Computed values

Within DFT (LDA), Ga2TeSe (space group R3m) (biaxially strained by -3.6% in the (0001) plane, cell otherwise fixed) (remark: without LO-TO splitting) is found to have a highest zone-center phonon frequency of 312 cm⁻¹.
β-SnS (space group Cmcm) was studied in DFT (LDA), where its energy relative to the Pnma structure equals 5.67 meV/atom.
Within DFT (LDA), Ge2Si3 (space group C2/m) is found to have a theoretical smallest direct gap of 0.756 eV.
Sc4InAlN6 (space group Cm) was studied in DFT (PBEsol), where its formation energy equals -1.52 eV per atom.
Pb3Sn2HgS6 (space group P4mm) (at a pressure of 0.5 GPa) was studied in DFT (r2SCAN), where its volume equals 24.8 Å³ per atom.
K2AuMnF6 (space group Fm-3m) was studied in MACE-MPA-0 (machine-learned potential), where its volume equals 16.7 Å³ per atom.
Co5Pd2 (space group C2/m) ((100) in-plane biaxial strain of +1.5%) was studied in DFT (PBEsol) (remark: doubtful), where its energy relative to the unstrained cell equals 6.006 meV/atom.
Within RPBE, Li2AuBi (space group Fm-3m) is found to have a density of states within about 0.2 eV of the Fermi level of 0.351 states/eV per atom and a mean Fermi velocity of 9.500 10⁵ m/s.
Si3Ge2C3 (space group Cmm2) (+1.5% biaxial strain in the (001) plane) was studied in PET-MAD-S 1.6 (machine-learned potential), where its energy relative to the unstrained cell equals 5.241 meV/atom and its mean in-plane stress, positive in tension equals 4.071 GPa.
CoNiSe2 (space group P-3m1) (at a pressure of 2.5 GPa) was studied in DFT (PBEsol), where its volume equals 14.1 Å³ per atom.
Within DFT (r2SCAN), Pb2SnSe3 (space group Cmcm) (remark: doubtful: it includes the strain energy of another functional's geometry) is found to have a formation energy of -0.57 eV per atom.
Within PET-OMat-S+D3(BJ) (machine-learned potential), Ga2AlN3 (space group P3m1) (17% unlike-species pairs, P3m1 ordering) is found to have a volume of 11.1 Å³ per atom.
BaSrZr2O6 (space group P4/mmm) was studied in MS2, where its theoretical smallest direct gap equals 3.869 eV.
LiCd5O3F5 (space group R3m) was studied in SevenNet-l3i5+D3(BJ) (machine-learned potential), where its elastic constant C44 equals 17.79 GPa, its Poisson's ratio (Hill average) equals 0.373, its longitudinal speed of sound in a polycrystal equals 4.156 km/s, its transverse speed of sound in a polycrystal equals 1.870 km/s and its elastic Debye temperature equals 252.9 K.
Within GFN1-xTB (tight binding), In5Ga2PAs6 (space group R3m) ((0001) in-plane biaxial strain of -1.5%) is found to have an energy relative to the unstrained cell of 3.400 meV/atom and a mean in-plane stress, positive in tension of -1.407 GPa.
Within PET-OMat-S (machine-learned potential), CoNi2Cu2 (space group R3m) (remark: without LO-TO splitting) is found to have a highest zone-center phonon frequency of 282 cm⁻¹.
BaSrO20 (space group P422) (-2% axial strain in the [110] direction) was studied in PBE+D3(BJ), where its lattice constant a equals 5.693 Å, its lattice constant c equals 9.168 Å, its density equals 3.046 g/cm³, its mean distance to the nearest neighbour equals 1.399 Å, its shortest distance from O to its first shell of neighbours equals 1.233 Å and its longest distance from O to its first shell of neighbours equals 1.277 Å.
Within CHGNet 0.3.0+D3(BJ) (machine-learned potential), Rh2O3(II)-type In2O3 (uniaxially strained by -3.6% along [001], zero transverse strain) is found to have an energy relative to the unstrained cell of 12.45 meV/atom and a uniaxial stress, positive in tension of -9.236 GPa.
Within DFT (PBE), InTaO4 (space group Cmmm) ((100) in-plane biaxial strain of +1%) is found to have a lattice constant a of 6.807 Å, a lattice constant b of 7.168 Å, a lattice constant c of 3.197 Å, a density of 7.658 g/cm³, a mean distance to the nearest neighbour of 2.027 Å and a shortest distance from In to its first shell of neighbours of 2.142 Å.
Within SevenNet-l3i5 (machine-learned potential), Fe3CoPt3Ni5 (space group Pmm2) ((001) in-plane biaxial strain of -2.25%) is found to have a volume of 12.3 Å³ per atom.
Within HSE06@PBE, rock-salt LiBr is found to have a theoretical band gap of 6.16 eV. As measured, it has a band gap of 7.6 eV.
ScBi2FeO6 (space group R3) was studied in PET-OMat-S (machine-learned potential) (remark: not the ground state), where its volume equals 13.5 Å³ per atom.
YN (space group P63/mmc) (starting model isostructural with NiAs) was studied in DFT (PBE), where its shear modulus (Hill average) equals 86.14 GPa, its Young's modulus (Hill average) equals 216.0 GPa, its energy relative to the rocksalt structure equals 354.5 meV/atom, its Poisson's ratio (Hill average) equals 0.254 and its longitudinal speed of sound in a polycrystal equals 6.791 km/s.
delta-HfN was studied in RPBE, where its volume equals 11.9 Å³ per atom. Experimentally, it has a volume of 11.53 Å³/atom (diffraction).
Sn2GeSiO8 (space group I-4) was studied in MACE-MPA-0+D3(BJ) (machine-learned potential), where its elastic constant C44 equals 36.41 GPa, its Poisson's ratio (Hill average) equals 0.373, its longitudinal speed of sound in a polycrystal equals 6.760 km/s, its transverse speed of sound in a polycrystal equals 3.046 km/s and its elastic Debye temperature equals 471.2 K.
MgHgZn2O4 (space group P3m1) (+2.25% shear strain between [0001] and [1-100]) was studied in DFT (PBE), where its lowest optical phonon at the zone centre (negative if imaginary) equals 24.25 cm⁻¹.
wurtzite SiGe (space group P63mc) (+1% axial strain in the [1-100] direction) was studied in PW91, where its volume equals 22.2 Å³ per atom.
Within DFT (LDA), B1 MgO ((001) in-plane biaxial strain of +1.6%) is found to have a mean electron effective mass of 0.34 electron masses.
Within SevenNet-0+D3(BJ) (machine-learned potential), cubic NaTaO3 (space group Pm-3m) (uniaxially strained by +3% along [001], zero transverse strain) is found to have a lowest optical phonon at the zone centre (negative if imaginary) of -186.6 cm⁻¹.
Within DFT (PBE), T′-Nd2CuO4 (space group I4/mmm) (-3% biaxial strain in the (001) plane) is found to have a lattice constant a of 3.832 Å, a lattice constant c of 12.20 Å, a density of 7.716 g/cm³, a mean distance to the nearest neighbour of 2.134 Å, a shortest distance from Cu to its first shell of neighbours of 1.916 Å and a longest distance from Cu to its first shell of neighbours of 1.916 Å. In the lab, unstrained Nd2CuO4 (T', I4/mmm) shows a = 3.934 Å (single crystal). In the lab, unstrained Nd2CuO4 (tetragonal, I4/mmm) shows a density of 7.3 g/cm³.
Within DFT (PBEsol), MoPt2Si3 (space group Pmc21) (-0.5% axial strain in the [001] direction) is found to have a volume of 14.5 Å³ per atom. When unstrained MoPt2Si3 (Pmc21) is measured, the volume is 14.57 Å³/atom (293 K, diffraction).
K2AgBi (space group Cmcm) (+1.5% uniaxial strain along [100]) was studied in DFT (PBE), where its lattice constant a equals 10.95 Å, its lattice constant b equals 8.454 Å, its lattice constant c equals 6.465 Å, its density equals 4.385 g/cm³, its mean distance to the nearest neighbour equals 3.265 Å and its shortest distance from Bi to its first shell of neighbours equals 2.819 Å.